| Compound | Space group | Case | Functional | Mean atomic volume [Å³ per atom] | expt. |
|---|---|---|---|---|---|
| AuAg9In2 | Cmmm | +1.6% [100] uniaxial strain | r²SCAN | 18 | - |
| Na2CuF4 | P2_1/c | - | PBE | 13 | volume 12.26 Å³/atom (diffraction) |
| NbAl5 | P6_322 | +1.6% [0001] uniaxial strain | r²SCAN | 16 | - |
| In2PAs | P-4m2 | at 4 GPa | TPSS | 26 | - |
| HfZrTiN3 | P3m1 | +1% uniaxial strain along [0001] | PBEsol | 11 | - |
| Li8HfO6 | R-3 | under biaxial strain of +2.4% in the (11-20) plane | PBEsol | 9 | - |
| Al2AsSb | R3m | -2% [11-20] uniaxial strain | optB88-vdW | 27 | - |
| AlAgCu2 | P2/m | - | SevenNet-l3i5 (machine-learned potential) | 14 | - |
| HfTa5C6 | P-3m1 | - | r²SCAN | 11 | - |
| HfZrO4 | Pban | - | PET-MAD-S 1.6 (machine-learned potential) | 11 | - |
| InSc3Al2N6 | P3m1 | - | SevenNet-0 (machine-learned potential) | 14 | - |
| Ga3AlAsP2Sb | Amm2 | - | PET-OMat-S (machine-learned potential) | 24 | - |
| CdAl2Bi2 | Cmmm | - | LDA | 25 | - |
| SiGe | Cm | under biaxial strain of +1% in the (001) plane | r2SCAN+rVV10 | 22 | - |
| NiO2 | Fd-3m | -2% biaxial strain in the (001) plane | MACE-MPA-0 (machine-learned potential) | 10 | - |
| YScBN3 | Imm2 | - | PET-OMat-S (machine-learned potential) | 12 | - |
| SiO2 | Pna2_1 | +1.6% [001] uniaxial strain | PBEsol | 15 | unstrained SiO2 (P3221): volume 12.54 Å³/atom (diffraction) |
| H3TeCCl3 | P2_1/c | -1% [010] uniaxial strain | PET-MAD-S 1.6+D3(BJ) (machine-learned potential) | 19 | unstrained H3TeCCl3 (P21/c): volume 18.84 Å³/atom (diffraction) |
| Mg3ZnO4 | Pm-3m | - | RPBE | 10 | - |
| zinc-blende InSb | - | - | PBE | 36 | volume 33.85 Å³/atom (diffraction) |
| CuCdPb2O4 | P4mm | - | rev-vdW-DF2 | 16 | - |
| MgZnSe2 | P3m1 | - | PET-OMat-S+D3(BJ) (machine-learned potential) | 24 | - |
| Nd2Au2GaBi | P-6m2 | - | PET-OMat-S (machine-learned potential) | 25 | - |
| Al2Ga6Te3Se3S2 | Pm | at 6 GPa | r2SCAN+D3(BJ) | 23 | - |
| Y2Sc3AlN6 | P3m1 | - | PBEsol | 12 | - |
| GeSi13 | R3m | +3.6% biaxial strain in the (0001) plane | Tersoff (force field) | 21 | - |
| LiCaN | Pnma | - | vdW-DF | 15 | - |
| NiCu5Al2 | R-3m | -1% biaxial strain in the (11-20) plane | MACE-MPA-0 (machine-learned potential) | 12 | - |
| TaN | P6_3mc | - | MS2 | 13 | TaN (P6/mmm): volume 11.28 Å³/atom (diffraction) |
| Ca2TiReO6 | Fm-3m | - | MACE-MPA-0 (machine-learned potential) | 12 | - |
| In3O4Br | P4/mmm | - | PBEsol | 16 | - |
| Co4HfZrSi4 | Cmmm | - | PET-OMat-S (machine-learned potential) | 13 | - |